GGA-PBE run on orthorhombic divanadium pentoxide in Pnma, neutral Vac_O center (site 1 of 4), supercell size: 28 atoms finished: greatest distance moved by any host atom = 1.335 Å
PBE+D3(BJ) run on trigonal H₂P₂ZrO₆ in P3̄m1 finished: a = 5.492 Å, lattice constant c = 5.369 Å, density ρ = 2.975 g/cm³, mean distance to the closest neighbouring atom = 1.540 Å, average layer-to-layer distance = 5.369 Å; vs experimental value: a = 5.418, c = 5.579 Å (diffraction)
GGA-PBE run on IrCoSi2 in P21 finished: average volume per atom = 12 Å³ per atom
PET-OMat-S (machine-learned potential) run on rhombohedral Ba₂BiTaO₆, Sn_Bi center, 1-in-4 replacement finished: ΔE_sub = 0.0 eV
GGA-PBEsol run on TiAlO3 in R3c, (11-20) surface, 7.4 Å film finished: work function = 3.8 eV
DFT-LDA run on Ge6Si in C2/m (remark: doubtful: it includes the strain energy of another functional's geometry) finished: E_f = 0.0 eV per atom
PBE0 run on rhombohedral Sc₂InGaO₆ in R3 finished: theoretical maximum gap around the Fermi energy = 5.734 eV, theoretical electronic gap between occupied and empty levels = 5.734 eV
DFT-LDA run on tetragonal ZrVSi in P4/nmm finished: density of states within about 0.4 eV of the Fermi energy = 0.556 states/eV per atom
GGA-PBE run on TiNbP2 in Imm2, (100) surface, 8.3 Å film finished: mean distance to the closest neighbouring atom = 2.452 Å, slab thickness between the outermost nuclei = 6.559 Å, minimum interatomic distance = 2.386 Å
r2SCAN meta-GGA run on orthorhombic TaWMo₂(010) slab in Cmm2, 9.1 Å thick layer finished: work function = 4.7 eV
GGA-PBE run on rhombohedral Li₂RhPtGa₄ in R3̄m, neutral Rh_Li center, supercell size: 32 atoms finished: average outward displacement of the defect's nearest neighbors = -0.008 Å, greatest distance moved by any host atom = 0.035 Å
r2SCAN meta-GGA run on trigonal palladium monoselenide in P3̄m1 finished: density of states within about 0.4 eV of the Fermi energy = 0.522 states/eV per atom
GGA-PBE run on rhombohedral CdZnO₂(112̄0) slab in R3m, 6.7 Å thick layer finished: theoretical bandgap = 0.9 eV
r2SCAN meta-GGA run on Ga2Al3P5 in Cm, neutral P vacancy (site 1 of 5), 30-atom cell, from the pure elements finished: defect formation energy = 4.3 eV
PET-OMat-S (machine-learned potential) run on orthorhombic Mn₂GaAl(110) slab in Pmmm, 13.0 Å thick layer finished: surface formation energy = 1.4 J/m²
rVV10 run on trigonal TiMoS₂Se₂ in P3m1, F_S center (next to 3 Mo), 1-in-8 replacement finished: ΔE_sub = -0.5 eV